## cubic cesium silver antimony chloride, (111)-plane biaxial strain: +3.6%
WC results
average volume per atom: 30.0 A^3/atom
expt.: unstrained Cs2AgSbCl6 (Fm-3m): volume = 30.32 Å³/atom (213 K, diffraction)

## Ga1 Ge1 H1 Sr1 [P3m1], (0001)-plane biaxial strain: +0.5%
WC results
average volume per atom: 18.9 A^3/atom

## C4 Si3 Ti1 [P-4m2], (001)-plane biaxial strain: +2%
DFT-PBE results
average volume per atom: 11.5 A^3/atom

## CrB-type calcium monosilicide [Cmcm]
SevenNet-0 (machine-learned potential) results
average volume per atom: 23.7 A^3/atom
expt.: volume = 24.22 Å³/atom (diffraction)

## galena (PbS) [Fm-3m], at 1 GPa
DFT-PBEsol results
average volume per atom: 25.2 A^3/atom
expt.: PbS (Fm-3m) at ambient pressure: volume = 26.06 Å³/atom (250 K, diffraction)

## Nb1 Ru1 Ta1 W1 [F-43m]
MACE-MPA-0 (machine-learned potential) results
average volume per atom: 16.4 A^3/atom

## rock salt calcium sulfide [Fm-3m]
DFT-r2SCAN results
average volume per atom: 23.2 A^3/atom
expt.: volume = 23.03 Å³/atom (diffraction)

## aluminum [I41/amd]
PET-OMAD-S (machine-learned potential) results
average volume per atom: 18.8 A^3/atom
expt.: Al (Fm-3m): volume = 16.60 Å³/atom (diffraction)

## As2 Ca1 Cd2 [P-3m1]
DFT-PBEsol results
average volume per atom: 23.5 A^3/atom
expt.: volume = 23.99 Å³/atom (diffraction)

## ZnO [F-43m], at 15 GPa
DFT-PBEsol results
average volume per atom: 10.8 A^3/atom
expt.: ZnO (P63mc) at ambient pressure: volume = 11.90 Å³/atom (293 K, diffraction)

## Cd1 Mg1 Se2 [R-3m]
PW91 results
average volume per atom: 22.4 A^3/atom

## B2 N1 P1 [Cm]
PBE+D3 results
average volume per atom: 9.7 A^3/atom

## potassium [Im-3m]
SCAN results
average volume per atom: 72.5 A^3/atom
expt.: volume = 72.23 Å³/atom (78 K, diffraction)

## kotulskite (PdTe) [P63/mmc], -1.5% biaxial strain in the (0001) plane
DFT-PBEsol results
average volume per atom: 20.7 A^3/atom
expt.: unstrained PdTe (P63/mmc): volume = 21.17 Å³/atom (diffraction)

## tetragonal perovskite lead titanate, (001)-plane biaxial strain: -2.4%
PET-MAD-S 1.6 (machine-learned potential) results
average volume per atom: 13.4 A^3/atom
expt.: unstrained PbTiO3 (P4mm): volume = 12.67 Å³/atom (158 K, diffraction)

## Hg1 Lu1 Sn1 [F-43m]
DFT-PBEsol results
average volume per atom: 26.0 A^3/atom

## zinc blende boron arsenide, (001)-plane biaxial strain: -2.4%
DFT-PBEsol results
average volume per atom: 13.2 A^3/atom
expt.: unstrained BAs (F-43m): volume = 13.63 Å³/atom (diffraction)

## Cd1 Mg2 N2 [P-3m1]
MS2 results
average volume per atom: 12.6 A^3/atom

## delta′-NbN [P63/mmc]
DFT-r2SCAN results
average volume per atom: 10.7 A^3/atom
expt.: volume = 10.55 Å³/atom (diffraction)

## HgTe [F-43m], at 8 GPa
DFT-r2SCAN results
average volume per atom: 30.9 A^3/atom
expt.: HgTe (F-43m) at ambient pressure: volume = 33.50 Å³/atom (diffraction)

## Mo2 Ta1 [P-3m1]
EAM (force field) results
average volume per atom: 16.3 A^3/atom

## C2 Ta1 Ti1 [P4/mmm]
DFT (LDA) results
average volume per atom: 10.3 A^3/atom

## diamond cubic Si [Fd-3m]
PET-OMAD-S (machine-learned potential) results
average volume per atom: 20.1 A^3/atom
expt.: volume = 20.02 Å³/atom (diffraction)

## lithium hexafluorophosphate [R-3]
DFT-PBEsol results
remark: doubtful
average volume per atom: 11.1 A^3/atom